compound & symmetry & system & theory & remark & result & lab value \\
\hline
RuCuAl2 & Cmmm & - & PET-MAD-S 1.6 (machine-learned potential) & - & softest optical mode frequency at q = 0 (negative if unstable) 104.0 cm⁻¹ & - \\
BiScO3 & Cc, no. 9 & - & PET-MAD-S 1.6 (machine-learned potential) & doubtful & cell volume per atom 13.7 Å^3/atom & BiScO3 (C2): volume = 13.73 Å³/atom (diffraction) \\
Ti3Cr3C2N4 & P3m1 & - & LDA & doubtful & density of states within about 0.4 eV of the Fermi energy 0.701 states/eV per atom; spin polarization near the Fermi level 20.37 %; largest atomic spin magnetic moment 1.620 μ_B & - \\
Li2SnMoO6 & R-3 & -3% biaxial strain in the (0001) plane & PET-OMAD-S (machine-learned potential) & - & strain-induced change in total energy 12.65 meV atom⁻¹; average in-plane stress (tensile positive) -6.624 GPa & - \\
In2CS & R-3m, no. 166 & - & PET-MAD-S 1.6 (machine-learned potential) & - & elastic constant C44 43.49 GPa; ν (Hill average) 0.267; polycrystalline longitudinal sound velocity 5.182 km/s; polycrystalline transverse sound velocity 2.924 km/s; Debye temperature Θ_D from the average sound velocity 378.0 K & - \\
anatase HfO2 & I41/amd, no. 141 & - & PET-MAD-S 1.6 (machine-learned potential) & - & compression modulus 183 GPa & HfO2 (PbCl2 type, Pnma): bulk modulus = 340 GPa \\
HfTi3C2N2 & Pmm2 & -3% uniaxial strain along [010] & r²SCAN & - & density of states within about 0.2 eV of the Fermi energy 0.245 states/eV per atom & - \\
AlGa5P6 & P3m1, no. 156 & - & AM05 & - & calculated minimum direct band gap 1.288 eV & - \\